First-principles data

compound  space group  system  measured  functional  result
rock-salt GeTe  -  -  GeTe (distorted rock salt, R3m): band gap = 0.6 eV  DFT (r2SCAN)  computed band gap 0.19 eV
ordered Sn0.2Si0.8C  I-4m2, #119  +0.75% isotropic strain within the (001) plane  -  DFT (PBE)  lattice constant a 3.212 Å; lattice constant c 22.58 Å; density 4.152 g/cm³; mean distance to the nearest neighbour 1.940 Å; shortest distance from C to its first shell of neighbours 1.906 Å; longest distance from C to its first shell of neighbours 2.140 Å